Formula, Symmetry, System, experiment, Method, Atomic volume [Å^3/atom]
HfV2N, P4/nmm, -, -, HSE06, 12.6
Ge3Si5, R3m, -, -, GFN1-xTB (tight binding), 22.8
GaInAg2Te4, "I-4, tetragonal", -, -, r2SCANh, 32.2
BeZn3S4, P-43m, -, -, r²SCAN, 18.2
Mn5Fe3N2, I4/mmm, -, -, r²SCAN, 11.9
WNb2Ta3, "Cmmm, orthorhombic", -, -, MS1, 17.3
CoCaS2O8, "C2/m, monoclinic", -, -, r2SCAN+rVV10, 12.1
Al3PAsSb, "C222, orthorhombic", -, -, r²SCAN, 24.1
RuLa2Ca2, "P4/mmm, tetragonal", -, -, vdW-DF-C09, 33.9
Mg3BN3, P4/mmm, -1.2% uniaxial strain along [110], unstrained Mg3BN3 (P63/mmc): volume 12.46 Å³/atom (diffraction), PET-OMat-S (machine-learned potential), 10.9
NiCsH, "Cmcm, orthorhombic", -, -, r²SCAN, 23.2
InAuSc2, "P4/mmm, tetragonal", at 1 GPa, -, HSE03, 20.9